First-principles data

[r2SCAN] rock-salt KCl (space group Fm-3m): volume = 31.1 Å³/atom; vs observed: volume 31.08 Å³/atom (298 K, diffraction)
[PBE+D3(BJ)] WMoSSe3 (space group P3m1): volume = 19.2 Å³/atom
[PBE0@PBE] Ga3AlSb4 (space group Amm2), +1% uniaxial strain along [010]: calculated smallest direct gap = 1.601 eV
[MACE-MPA-0+D3(BJ) (machine-learned potential)] Al1 P1 S4 (space group I222, orthorhombic) (remark: doubtful: it relaxed to a cell whose proportions differ from the given one's by over 8%; without LO-TO splitting): highest zone-center phonon frequency = 570 cm-1
[PBEsol] Ge3 Se2 Sn2 Te3 (space group Cm, monoclinic), (001) in-plane biaxial strain of -1.5%: volume = 26.0 Å³/atom
[LDA] As1 In4 N3 (space group P-43m, cubic), +2.25% [111] uniaxial strain: energy relative to the unstrained cell = 3.839 meV/atom, uniaxial stress, positive in tension = 3.153 GPa
[PBE] Mo1 S6 W2, isolated sheet, under an in-plane biaxial strain of -1%: mean electron effective mass = 0.44 m_e
[EAM (force field)] Co6 Mo1 Ti1 (space group P4/mmm, tetragonal): volume = 12.5 Å³/atom
[MACE-MPA-0 (machine-learned potential)] CuZnO2 (space group P3m1): shear modulus (Hill average) = 24.48 GPa, Young's modulus (Hill average) = 69.00 GPa, elastic constant C11 = 169.0 GPa, elastic constant C12 = 123.3 GPa, elastic constant C13 = 96.46 GPa, elastic constant C33 = 171.1 GPa
[HSE06] SiO2 (space group Pna21), +1.2% uniaxial strain along [001]: calculated smallest direct gap = 7.458 eV; vs observed: unstrained SiO2 (P42/mnm): optical gap 8.75 eV (single crystal, 290 K, optical absorption threshold)
[PET-OMat-S+D3(BJ) (machine-learned potential)] CsRb3H4 (space group Pm-3m), -0.75% uniaxial strain along [110]: energy relative to the unstrained cell = 0.110 meV/atom, uniaxial stress, positive in tension = -0.155 GPa
[PBEsol] Mo1 Nb1 (space group P4/mmm, tetragonal), same cell size and shape as NbRh: density of states within about 0.2 eV of the Fermi level = 1.281 states/eV per atom, mean Fermi velocity = 4.692 10⁵ m/s, Drude plasma energy (mean over directions) = 8.488 eV, Drude plasma energy (in the basal plane) = 8.697 eV, Drude plasma energy (along c) = 8.054 eV, resistivity times mean free path, ρλ (mean over directions) = 4.348 10⁻¹⁶ Ω m²
[SevenNet-l3i5 (machine-learned potential)] Cd2HgS2Se (space group P3m1): bulk modulus = 50 GPa
[SCAN] Co1 F6 Ti1 (space group Fm-3m, cubic), (001) in-plane biaxial strain of -4.5% (remark: not the ground state): net magnetic moment = 0.38 μB/atom
[PBEsol] Ag1 Li1 Na6 S4 (space group C2/m, monoclinic), (010) in-plane biaxial strain of +2%: calculated band gap = 2.29 eV
[HSE06] Cd1 S4 Sc2 (space group Ama2, orthorhombic) (remark: doubtful: it includes the strain energy of another functional's geometry): energy relative to the I-4 order = -43.96 meV/atom
[r2SCAN] Si7 Sn1 (space group P-43m, cubic): calculated smallest direct gap = 0.391 eV
[SevenNet-l3i5 (machine-learned potential)] Mo1 Sn2 (space group P6_222, hexagonal) (remark: doubtful: it relaxed to a cell whose proportions differ from the given one's by over 8%): lowest optical phonon at the zone centre (negative if imaginary) = -89.37 cm⁻¹
[r2SCAN] B2 H8 Mg1, isolated sheet: lowest optical phonon at the zone centre (negative if imaginary) = -381.9 cm⁻¹
[PBEsol] Ge3 N8 Si3 (space group C2, monoclinic): calculated band gap = 2.91 eV
[PET-OMat-S (machine-learned potential)] O1 Sn1 (space group Fm-3m, cubic): bulk modulus = 100 GPa; vs observed: O1 Sn1 (P4/nmm): bulk modulus 35 GPa (powder, energy-dispersive X-ray diffraction under pressure)
[PBEsol] Mn3 Sn2 V3 (space group Amm2, orthorhombic), (001) in-plane biaxial strain of +0.8%: net magnetic moment = 0.37 μB/atom
[r2SCAN] antifluorite Mg2Ge (space group Fm-3m, cubic), under an applied pressure of 1 GPa: hole mass (harmonic mean over directions) = 0.207 m_e, melting point = 1516 K; vs observed: Mg2Ge (CaF2 type, Fm-3m) at ambient pressure: hole mass 0.31 m_e (two degenerate upper valence bands, single value); Mg2Ge (Fm-3m) at ambient pressure: melting point 1388 K
[PBEsol] Co1 Ir1 Ru1 Si6 (space group P3m1, trigonal): density = 6.790 g/cm³, mean distance to the nearest neighbour = 2.350 Å, lattice constant a = 3.804 Å, lattice constant c = 10.16 Å, mean distance from the Ir site to its 8 nearest neighbours = 2.460 Å
[GFN1-xTB (tight binding)] lonsdaleite Ge: lowest optical phonon at the zone centre (negative if imaginary) = 49.04 cm⁻¹
[PBE] Fe1 Li1 O4 P1 (space group Pnma, orthorhombic) (remark: not the ground state): formation energy = -1.96 eV/atom; vs observed: formation enthalpy -1616 kJ/mol (triphylite, 298 K)
[PBE] Nb2CoCu (space group Pm): density of states within about 0.2 eV of the Fermi level = 0.985 states/eV per atom, mean Fermi velocity = 2.788 10⁵ m/s
[PBE] Cd1 Hg2 (space group P6/mmm, hexagonal) (remark: without LO-TO splitting): highest zone-center phonon frequency = 66 cm-1
[rev-vdW-DF2] Sn4PtTe10 (space group P-3m1), at 4 GPa: volume = 27.9 Å³/atom
[PBE] La1 Te1 (space group P6_3/mmc, hexagonal) (remark: doubtful): mean Fermi velocity = 2.933 10⁵ m/s
[SevenNet-0+D3(BJ) (machine-learned potential)] Al2PSb (space group Ima2): energy relative to the R3m order = -4.622 meV/atom
[PET-OMat-S (machine-learned potential)] Ta4ZrN5 (space group P-6m2): shear modulus (Hill average) = 198.2 GPa, Young's modulus (Hill average) = 489.7 GPa, elastic constant C11 = 576.8 GPa, elastic constant C12 = 164.0 GPa, elastic constant C13 = 149.1 GPa, elastic constant C33 = 703.8 GPa